| compound | space group | system | theory | remark | result | lab value |
|---|---|---|---|---|---|---|
| Ba4BiSbO | I4mm, no. 107 | - | r2SCAN+rVV10 | - | formation enthalpy -1.77 eV atom⁻¹ | - |
| LiBeH3 | C2 | - | r²SCAN | - | density 0.69 g/cm^3; signed distance to the hull of all other phases (positive above) 12 meV per atom; atomization energy per atom 2.74 eV atom⁻¹ | - |
| TiCo7 | Fm-3m | - | PBEsol+DMFT at 600 K with a fixed double counting | - | proportion of states on the magnetic ions at the poorer edge of the DMFT band gap, defined as 0 if the gap is absent or set by a broad band 0.00 %; mean long-time local moment on cobalt in dynamical mean-field theory 0.51 μ_B | - |
| Sr2NdRuO6(010) | Pc, no. 7 | - | r²SCAN | - | surface energy σ 0.98 J m⁻² | - |
| Na2BaSiS4 | I-42m | - | diffusion Monte Carlo on cohesion (with LDA's fixed nodes, against r2SCAN) | - | ΔE_coh (DMC − DFT) 0.02 eV atom⁻¹ | - |
| Th3AlC3 | P4/mmm | (102) surface | r²SCAN | - | surface energy σ 1.33 J m⁻² | - |
| ZrCoBi | F-43m | - | r2SCAN+rVV10 | - | B0 135 GPa | - |
| Al2O3 | Cc, no. 9 | - | r²SCAN | - | density 2.68 g/cm^3; signed distance to the hull of all other phases (positive above) 197 meV per atom; atomization energy per atom 6.25 eV atom⁻¹ | Al2O3 (phase not stated): density 3.97 g/cm³ (298 K, fiber), cohesive energy 3077 kJ/mol, or 6.378 eV per atom (atomization enthalpy at 298 K, from tabulated formation and atomization enthalpies, thermochemical cycle) |
| MgO2 | Pa-3, no. 205 | - | derived from r2SCAN and from AFQMC on cohesion (with the RPA's size correction) | - | E_coh/V (AFQMC) 0.455 eV/Å³ | - |
| Ti2Ta3B6 | Cmmm, no. 65 | - | GGA-PBEsol | - | density 10.41 g/cm^3; signed distance to the hull of all other phases (positive above) 23 meV per atom; DOS at the Fermi level 0.18 per eV per atom | - |
| Mg2Sn2AsP3 | C2, no. 5 | - | AFQMC on the volume (with the RPA's size correction) | - | bulk modulus K calculated with AFQMC 62.7 GPa; equilibrium volume V0 from auxiliary-field QMC 25.25 Å³ per atom; auxiliary-field quantum Monte Carlo correction to the volume -1.5 % | - |
| ZnBeSn2N4 | I-4, no. 82 | - | HSE | - | computed smallest valence-to-conduction band separation at the same k-point 1.71 eV; computed band-gap energy (incl. SOC) 1.71 eV | - |
| Cd4OS3(100) | Pmn2_1, no. 31 | - | r2SCAN+rVV10 | - | surface energy σ 0.62 J m⁻² | - |
| La3CuSnSe7 | P63 | (11-22) surface | r²SCAN | - | surface energy σ 0.57 J m⁻² | - |
| LaNi2Al3 | P6/mmm | - | r²SCAN | - | formation enthalpy -0.59 eV atom⁻¹ | - |
| Ti4Ni2As3 | Amm2 | - | r2SCAN+DMFT at 600 K with a fixed double counting, paramagnetic | - | DMFT gap in the paramagnetic phase 0.0 eV; mass enhancement m*/m from DFT+DMFT 1.23; linear specific-heat coefficient γ (DMFT, per f.u.) 14.7 mJ/(mol K²); maximum DMFT instantaneous local moment √⟨m_z²⟩ 1.61 μ_B; largest screened local moment along one axis from paramagnetic DMFT 0.12 μ_B | - |
| Mg3Ni(210) | P4_2/mnm, no. 136 | no spin | r²SCAN | - | surface energy σ 1.06 J m⁻² | - |
| Al5As3S3 | Pmm2 | - | r²SCAN | - | net magnetic moment μ 0.00 μ_B/atom | - |
| ZnRuO4 | P2/c, no. 13 | no spin | r²SCAN | - | cell volume per atom 10.6 Å³ per atom | - |
| Pd2Te3(0001) | R-3m, no. 166 | - | r2SCAN+rVV10 | - | surface energy σ 0.35 J m⁻² | - |
| FePd10B3 | Fm-3m, no. 225 | - | r²SCAN | - | formation enthalpy -0.16 eV atom⁻¹ | - |
| cassiterite (SnO2) | - | - | AMSET (on r2SCAN's bands) | - | electron mobility (μe) of the cell's absorber 325.1 cm2/V·s; μp in the cell 17.3 cm2/V·s | - |
| Ni3In | Pm-3m | - | the RPA on formation and cohesion (on r2SCAN's orbitals) | from fcc In | energy of formation from the elements within the RPA -0.085 eV atom⁻¹ | Ni3In (P63/mmc): formation enthalpy -46.93 kJ/mol (298.15 K, experimental value quoted from Schmid) |
| zinc-blende BePo | - | - | r²SCAN | - | net magnetic moment μ 0.00 μ_B/atom | - |
| Ag2HgSnSe2S2 | C2 | (101) surface | r2SCAN+rVV10 | - | surface energy σ 0.47 J m⁻² | - |
| Ag3PSe4 | Pmn2_1, no. 31 | - | an optimally tuned hybrid with spin-orbit coupling | - | computed energy gap 1.65 eV | - |
| sphalerite ZnSe | - | - | HSE | - | computed smallest valence-to-conduction band separation at the same k-point 2.48 eV | band gap 2.7 eV (p-type) |
| Zr2FeCo3 | R-3m | (02-21) surface | r²SCAN | - | surface energy σ 2.35 J m⁻² | - |
| CsSc2Cl7 | P2_1/m, no. 11 | - | r2SCAN+rVV10 | - | net magnetic moment μ 0.00 μ_B/atom | - |
| SrIn2P2 | P6_3/mmc, no. 194 | - | r2SCAN+rVV10 | - | modulus of rigidity (G) 38 GPa; Young modulus 94.5 GPa | - |
| Sc6Ni2Si | Immm, no. 71 | - | r²SCAN | the crystal is unstable | exothermicity of the H2 uptake reaction 3.29 eV per molecule | - |
| Ga2Si2O7 | P2_1/c, no. 14 | - | G₀W₀@r2SCAN, before the exciton | - | computed fundamental gap from G0W0 without electron–hole interaction 7.10 eV | - |